With HSE06+D3, we obtain for spinel iron thiochromite [#227] (remark: D3 may have made this false) a calculated direct band gap of 1.99 eV. Calculations on RbPSe₆ [#29] (r2SCAN+rVV10 optimized structure) with PBEsol-1/2 yield a calculated direct band gap of 1.95 eV. Calculations on thortveitite-type dimanganese diphosphate [#12] with r2SCANh yield a calculated direct band gap of 4.87 eV. Calculations on KFeO2 [Pbca] with vdW-DF3-opt2 yield a calculated direct band gap of 1.62 eV. With QSGW, we obtain for NaGe₃P₃ [#26] (geometry optimized with r2SCAN) a calculated direct band gap of 2.53 eV. In the lab, KF (Fm-3m) shows a band gap of 11.0 eV (NaCl structure, approximate value). With HSEsol, we obtain for KF [Fm-3m] a calculated direct band gap of 8.27 eV. Calculations on K₂ReH₉ (potassium enneahydridorhenate) [#189] with r2SCAN+D3 yield a calculated direct band gap of 5.73 eV. In the lab, InSe (R3m) shows a smallest direct gap of 1.35 eV (rhombohedral). With r2SCAN+rVV10, we obtain for gamma-indium(II) selenide a calculated direct band gap of 0.80 eV. With AM05, we obtain for Pb2NbO2(SeO3)2Cl [P21] a calculated direct band gap of 2.55 eV. Calculations on NaBa₂Cu₃S₅ [#12] (geometry optimized with r2SCAN) with LAK yield a calculated direct band gap of 1.06 eV. With G0W0 from r2SCAN, plus r2SCAN's shift by spin-orbit coupling, we obtain for BaLa₂In₂S₇ [#55] (geometry optimized with r2SCAN) a calculated direct band gap of 2.59 eV. Experimentally, BaZrS3 (Pnma) has a band gap of 1.81 eV (distorted perovskite, ceramic, 300 K, photoluminescence). Calculations on orthorhombic perovskite barium zirconium trisulfide (r2SCAN+rVV10 optimized structure) with r2SCAN0 yield a calculated direct band gap of 2.69 eV. Calculations on KCu₄AsS₄ [#4] (geometry optimized with r2SCAN) with CAM-B3LYP yield a calculated direct band gap of 5.07 eV. With HSEsol, we obtain for HgF2 [Fm-3m] a calculated direct band gap of 2.76 eV. Calculations on SbTeI (antimony telluride iodide) [#12] (r2SCAN+rVV10 optimized structure) with DD-r2SCANH with spin-orbit coupling yield a calculated direct band gap of 1.46 eV. Calculations on orthorhombic SiS2 [Ibam] with HSE06 yield a calculated direct band gap of 4.66 eV. Measurements on GdScS3 (Pnma) find a band gap of 2.1 eV (optical band gap). Calculations on GdScS₃ [#62] with LAK yield a calculated direct band gap of 2.43 eV. In experiments on HfO2 (P21/c), the smallest direct gap is 5.61 eV (monoclinic, powder, 300 K, diffuse reflectance). With r2SCAN+rVV10, we obtain for baddeleyite-type hafnium(IV) oxide a calculated direct band gap of 4.66 eV. Experiment gives LiGaTe2 (I-42d) a band gap of 2.31 eV (chalcopyrite). With LAK, we obtain for chalcopyrite lithium gallium ditelluride (r2SCAN+rVV10 optimized structure) a calculated direct band gap of 2.48 eV. Experimentally, Cu2ZnGeSe4 (I-4) has a band gap of 1.38 eV (powder, diffuse reflectance). With HSE06, we obtain for stannite CZGeSe [#121] (geometry optimized with r2SCAN) a calculated direct band gap of 0.81 eV. Measurements on Bi2MnTe4 (R-3m) find a band gap of 0.17 eV (single crystal, 30 K, infrared interband onset). Calculations on Bi₂MnTe₄ (manganese bismuth telluride) [#166] with B3LYP (remark: it relaxed far from the starting structure) yield a calculated direct band gap of 1.76 eV. With r2SCAN0, we obtain for Cd4As2I3 [Pa-3] (on the r2SCAN+rVV10 structure) a calculated direct band gap of 3.14 eV. When SbSI (Pnma) is measured, the smallest direct gap is 1.88 eV (paraelectric, along c, 298 K, E parallel to c, absorption edge). With HISS, we obtain for paraelectric antimony sulphoiodide (r2SCAN+rVV10 optimized structure) a calculated direct band gap of 2.66 eV. Calculations on CuCd(SeO₃)₂ [#14] (geometry optimized with r2SCAN) with PBE0 yield a calculated direct band gap of 4.80 eV.